First-principles data

formula	symmetry	case	theory	remark	result	lab value
Ti2N	P63/mmc	-	GGA-PBEsol	without LO-TO splitting	highest optical phonon frequency at Γ 489 cm⁻¹	-
BiCuO4	Cmmm	-	r²SCAN	-	a-axis length 6.515 angstrom; b-axis lattice constant 6.534 angstrom; lattice constant c 3.286 angstrom; calculated density 7.988 g/cm3; average nearest-neighbor distance ⟨dNN⟩ 1.967 angstrom; shortest O–X distance (X in the first shell) 1.889 angstrom	-
Hf1 O8 Sr2 Zr2	C2/m	-	r²SCAN	-	electron effective mass m* 1.52 m0	-
Li1 Na1 O4 Pd3	Imm2	-	r²SCAN	doubtful: the cell and its end members may not have kept one structure	excess enthalpy over a mechanical mixture of Immm Na2Pd3O4 and Immm Li2Pd3O4 7.052 meV/atom	-
Ca1 I6 Rb1 Sb1	P312	-	MACE-MPA-0 (machine-learned potential)	-	mean atomic volume 51.1 Å³/atom	-
Cd3 Mg1 S6 Zn2	P3m1	-	r²SCAN	-	calculated density 4.128 g/cm3; average nearest-neighbor distance ⟨dNN⟩ 2.424 angstrom; a-axis length 4.006 angstrom; lattice constant c 19.81 angstrom; average distance from the S site to its 4 nearest neighbors 2.464 angstrom	-
Al1 Ta8	I4/mmm	+1% biaxial strain in the (001) plane, other dimensions held	r²SCAN	-	average nearest-neighbor distance ⟨dNN⟩ 2.861 angstrom; shortest Al–X distance (X in the first shell) 2.864 angstrom; longest Al bond length in the first coordination shell 2.864 angstrom	-
Ga1 S4 Sb3 Te2	Cm	-	GGA-PBEsol	-	mean atomic volume 31.3 Å³/atom	-
Al2 B1 Ga1 N4	I-42m	-2% biaxial strain in the (001) plane	PET-OMAD-S (machine-learned potential)	-	strain energy 8.771 meV/atom; mean biaxial stress (tension positive) -7.610 GPa	-
In2 Se1	P-3m1	-1.5% biaxial strain in the (11-20) plane, other dimensions held	HSE	-	softest optical mode frequency at q = 0 (negative if unstable) 81.09 cm⁻¹	-
C1 Si7 Sn2	R3m	-	MACE-MPA-0 (machine-learned potential)	-	arithmetic mean of the Voigt and Reuss shear moduli 31.84 GPa; VRH-averaged elastic modulus E 83.02 GPa; single-crystal elastic constant C11 122.2 GPa; single-crystal elastic constant C12 48.72 GPa; single-crystal elastic constant C13 40.75 GPa; single-crystal elastic constant C33 129.9 GPa	-
K2 O3 Pb2	I2_13	-	GGA-PBEsol	-	mean atomic volume 21.2 Å³/atom	volume 21.31 Å³/atom (diffraction)
Ag1 Y4 Zn1	P4/mmm	-	r²SCAN	-	softest optical mode frequency at q = 0 (negative if unstable) 55.80 cm⁻¹	-
quaternary Heusler MnCoNiSn	-	-	GGA-PBEsol	without LO-TO splitting	highest optical phonon frequency at Γ 236 cm⁻¹	-
As1 S4 Sc4	I4/m	-	optB86b-vdW	-	mean atomic volume 19.8 Å³/atom	-
Nb5 V3	P4/mmm	-	GGA-PBEsol	-	bulk modulus B 184 GPa	-
Ba1 La1 Si2 Zn2	C2/m	-	TM	-	DOS near EF (about ±0.4 eV) 0.527 states/eV per atom	-
Co4 Hf3 V1	Im-3m	-	GGA-PBEsol	-	theoretical band-gap energy 0.00 eV	-
chalcopyrite CuAlS2	I-42d	-	GGA-PBEsol	without LO-TO splitting	highest optical phonon frequency at Γ 436 cm⁻¹	highest zone-centre phonon 446 cm⁻¹ (single crystal, 300 K, Raman scattering)
Ag1 Si1 Sr2	Amm2	-	vdW-DF3-opt1	-	DOS near EF (about ±0.2 eV) 0.611 states/eV per atom; average Fermi velocity 3.284 10⁵ m/s	-
Co1 Cr1 Fe1 Sn1	F-43m	-	GGA-PBEsol	doubtful	total magnetic moment per atom 0.64 μ_B/atom	-
Al3 Ga1 Sb2 Sn1 Te1	Cm	-	r2SCAN+rVV10	doubtful: it includes the strain energy of another functional's geometry	excess enthalpy over a mechanical mixture of I-42m Ga4SnSb2Te and I-42m Al4SnSb2Te 0.846 meV/atom	-
Ir2Cu2Ni	C2/m	-	GGA-PBEsol	doubtful: it relaxed to a cell whose proportions differ from the given one's by over 8%	bulk modulus B 252 GPa	-
Cu2ZnSnSe4	I-42m	-	PET-OMAD-S (machine-learned potential)	without LO-TO splitting	highest optical phonon frequency at Γ 222 cm⁻¹	Cu2ZnSnSe4 (I-4): highest zone-centre phonon 236 cm⁻¹ (powder, Raman)
Ba3Mg2Cu2Bi4	P-3m1	-	PET-MAD-S 1.6 (machine-learned potential)	-	arithmetic mean of the Voigt and Reuss shear moduli 24.50 GPa; VRH-averaged elastic modulus E 60.86 GPa; single-crystal elastic constant C11 74.64 GPa; single-crystal elastic constant C12 23.80 GPa; single-crystal elastic constant C13 23.56 GPa; single-crystal elastic constant C33 63.41 GPa	-
In1 Ir1 Mg1 Zr1	F-43m	-	LDA	-	mean atomic volume 17.2 Å³/atom	-
NaMgLa2	Pmm2	-	HSE	-	softest optical mode frequency at q = 0 (negative if unstable) 54.57 cm⁻¹	-
Hf2Mn3Ga	R-3m	+1% biaxial strain in the (0001) plane	GGA-PBEsol	-	mean atomic volume 14.2 Å³/atom	-
Bi1 Cu1 S4 Zr1	Imma	-	HSE	-	electron effective mass m* 0.41 m0	-
Ti2RhAl5	Cmmm	-	optB88-vdW	-	ΔHf -0.58 eV per atom	-
CdHg4S2Se3	R3m	-	HSE	-	theoretical smallest valence-to-conduction band gap at the same k-point 0.200 eV	-
CsAcSeTe	R3m	-2.4% uniaxial strain along [0001]	r²SCAN	without LO-TO splitting	highest optical phonon frequency at Γ 129 cm⁻¹	-